First-principles data

1. As2Ga6InSb5 (space group R3m, no. 160): DFT-r2SCAN density ρ 5.478 g/cm³, average nearest-neighbor distance 2.583 Å, unit cell dimension a 4.294 Å, c-axis length 73.58 Å, average of the 4 shortest interatomic distances from the Sb site 2.652 Å
2. Lu6N2O3 (space group C2/m, no. 12), (100) biaxial strain, ε = -0.75%: DFT-r2SCAN DOS within ~0.4 eV of EF 0.324 states/eV per atom, strain energy per atom 1.603 meV atom⁻¹, half-trace of the in-plane stress tensor (compression negative) -2.412 GPa
3. C4H6Cl10Ge4 (space group P-1, no. 2), -0.5% [010] uniaxial strain: rVV10 strain energy per atom 0.006 meV atom⁻¹, applied uniaxial stress (σ > 0 for tension) -0.046 GPa
4. Co12W (space group Im-3, no. 204): DFT-PBEsol DOS within ~0.4 eV of EF 1.280 states/eV per atom, spin polarization near the Fermi level -47.19 %, maximum local spin moment 1.410 μ_B
5. C10H18Br2N4S2Sn (space group P-1, no. 2), +2.4% axial strain along [010] at fixed cross-section: r²SCAN+D3(BJ) (remark: doubtful: the cells may differ in a second way, such as a distortion that only some of them made, so their differences needn't come from the stated change) hole effective mass (harmonic mean over directions) 3.748 m_e, strain energy per atom -0.392 meV atom⁻¹
6. cubic Laves phase Ni2Sc: optPBE-vdW K0 139 GPa
7. Ga4S3Te (space group Pm, no. 6), sheared by +2.25% between the [100] and [010] axes: SCAN calculated band gap 1.46 eV
8. Co2Sb2Zr (space group P-3m1, no. 164), at 3 GPa: AM05 DOS within ~0.2 eV of EF 0.807 states/eV per atom
9. Ru4Ta (space group I4/m, no. 87): PBEsol+DMFT long-time d-shell moment in the paramagnet (maximum over sites) 0.112 μ_B, instantaneous d-shell moment (maximum over sites) 1.563 μ_B, quasiparticle mass enhancement 1.181
10. FeMnAl2 (space group P4/mmm): WC DOS within ~0.2 eV of EF 0.790 states/eV per atom, mean Fermi velocity ⟨vF⟩ 2.728 10⁵ m/s, spin polarization near the Fermi level -53.69 %, maximum local spin moment 2.187 μ_B
11. CuPt-ordered Ga2PAs (space group R3m), at 1.5 GPa: HSE06@PBE calculated band gap 1.90 eV [lab value: Ga2PAs (alloy, F-43m) at ambient pressure: band gap = 2.0 eV (300 K)]
12. MoRuCo (space group Amm2), +1% biaxial strain in the (001) plane: DFT-PBEsol mean atomic volume 13.0 Å³ per atom
13. C20H20F6O4PS12 (space group P-1), at 0.5 GPa: DFT-r2SCAN DOS within ~0.4 eV of EF 0.066 states/eV per atom
14. NbW (space group I4_1/amd, no. 141): MS2 DOS within ~0.4 eV of EF 0.695 states/eV per atom
15. cubic Mn3Ga (space group Fm-3m), at 3 GPa: PBEsol+DMFT long-time d-shell moment in the paramagnet (maximum over sites) 2.186 μ_B, instantaneous d-shell moment (maximum over sites) 2.739 μ_B
16. Br6CsOs (space group R-3m, no. 166): MACE-MPA-0 (machine-learned potential) E_form -0.76 eV atom⁻¹